GGA-PBE gives NaPdGa6 in P4/mmm a ρ of 5.713 g/cm³, an average distance from each atom to its closest neighbor of 2.665 angstrom, an a-axis length of 4.358 angstrom, a cell parameter along the c axis of 8.384 angstrom and a mean distance d$_{avg}$ of the 16 nearest atoms from the Na site of 3.422 angstrom.
GGA-PBEsol predicts that bcc ruthenium has a ρ of 12.21 g/cm³, an average distance from each atom to its closest neighbor of 2.613 angstrom, an a-axis length of 3.018 angstrom and a shortest interatomic distance involving Ru of 2.613 angstrom. When Ru (hcp, P63/mmc) is measured, the density is 12.37 g/cm³.
GGA-PBE gives Ta$_2$LuLaO$_8$ in #3 a ρ of 8.360 g/cm³, an average distance from each atom to its closest neighbor of 2.002 angstrom, an a-axis length of 5.215 angstrom, a b of 5.708 angstrom, a cell parameter along the c axis of 5.393 angstrom and a conventional unit-cell parameter β of 95.97 deg.
GGA-PBEsol gives Co$_8$Ta$_3$Ti in #115 a ρ of 12.18 g/cm³, an average distance from each atom to its closest neighbor of 2.464 angstrom, an a-axis length of 4.678 angstrom, a cell parameter along the c axis of 6.617 angstrom and a mean distance d$_{avg}$ of the 16 nearest atoms from the Ta site of 2.775 angstrom.
GGA-PBE predicts that Cs2NaYCl6 in Fm-3m has a ρ of 3.030 g/cm³, an average distance from each atom to its closest neighbor of 2.900 angstrom, an a-axis length of 10.90 angstrom and a mean distance d$_{avg}$ of the 6 nearest atoms from the Y site of 2.640 angstrom. In the lab, it shows a = 10.732 Å (X-ray powder diffraction).
GGA-PBE gives alpha-manganese telluride (ε$_{biax}$ = -1% in the (0001) plane) a ρ of 6.430 g/cm³ and a lattice strain Δd/d$_0$ of the (0001) planes of 0.897 %. Experimentally, unstrained MnTe (hexagonal, P63/mmc) has a density of 6 g/cm³ (298 K).
PBE+D3(BJ) gives Al4Se3S in R3m a ρ of 3.301 g/cm³, an average distance from each atom to its closest neighbor of 2.418 angstrom, an a-axis length of 3.685 angstrom, a cell parameter along the c axis of 48.38 angstrom and a mean distance d$_{avg}$ of the 4 nearest atoms from the Al site of 2.454 angstrom.
rVV10 predicts that SnGeSb$_4$Se$_8$ in #166 has a ρ of 5.632 g/cm³, an average distance from each atom to its closest neighbor of 2.893 angstrom, an a-axis length of 4.141 angstrom, a cell parameter along the c axis of 78.03 angstrom and a first-shell ⟨d⟩ at the Se site of 2.956 angstrom.
r²SCAN gives In$_2$Cu in #225 a ρ of 7.797 g/cm³, an average distance from each atom to its closest neighbor of 2.727 angstrom, an a-axis length of 6.298 angstrom and a mean distance d$_{avg}$ of the 8 nearest atoms from the Cu site of 2.727 angstrom.
GGA-PBE gives MgCuO2 in #187 a ρ of 4.435 g/cm³, an average distance from each atom to its closest neighbor of 2.040 angstrom, an a-axis length of 3.533 angstrom, a cell parameter along the c axis of 4.152 angstrom and a shortest interatomic distance involving Cu of 2.040 angstrom.
PBE+D3(BJ) gives SnO in Pmn21 a ρ of 5.974 g/cm³, an average distance from each atom to its closest neighbor of 2.149 angstrom, an a-axis length of 3.347 angstrom, a b of 5.715 angstrom and a shortest interatomic distance involving Sn of 2.149 angstrom. In experiments on SnO (cubic or tetragonal), the density is 6.446 g/cm³.
r²SCAN predicts that Ga$_3$In$_2$P$_5$ in #160 has a ρ of 4.399 g/cm³, an average distance from each atom to its closest neighbor of 2.405 angstrom, an a-axis length of 3.980 angstrom, a cell parameter along the c axis of 48.99 angstrom and a mean distance d$_{avg}$ of the 4 nearest atoms from the P site of 2.443 angstrom.
GGA-PBE gives sodium telluride (Na$_2$Te) in #62 a ρ of 3.207 g/cm³, an average distance from each atom to its closest neighbor of 3.123 angstrom, an a-axis length of 7.961 angstrom, a b of 4.808 angstrom, a cell parameter along the c axis of 9.393 angstrom and a shortest interatomic distance involving Na of 3.073 angstrom. Experimentally, Na2Te (fluorite, Fm-3m) has a density of 2.93 g/cm³ (X-ray).
GGA-PBE gives cubic Rb2SiF6 in Fm-3m (-0.5% uniaxial strain along [001]) a ρ of 3.232 g/cm³, an average distance from each atom to its closest neighbor of 2.022 angstrom, a min. Rb–1NN distance of 3.081 angstrom, a longest Rb–X distance (X = first-shell neighbor) of 3.089 angstrom and an average Poisson strain of 0.156 %. As measured, unstrained Rb2SiF6 (Fm-3m) has a density of 3.332 g/cm³.
rev-vdW-DF2 gives SnZnS2 in R3m a ρ of 4.159 g/cm³, an average distance from each atom to its closest neighbor of 2.438 angstrom, an a-axis length of 3.838 angstrom and a mean distance d$_{avg}$ of the 3 nearest atoms from the S site of 2.438 angstrom.
GGA-PBE predicts that VTiGe$_4$ in #22 has a ρ of 6.966 g/cm³, an average distance from each atom to its closest neighbor of 2.609 angstrom, an a-axis length of 4.974 angstrom, a b of 8.550 angstrom, a cell parameter along the c axis of 8.730 angstrom and a mean distance d$_{avg}$ of the 10 nearest atoms from the V site of 2.761 angstrom.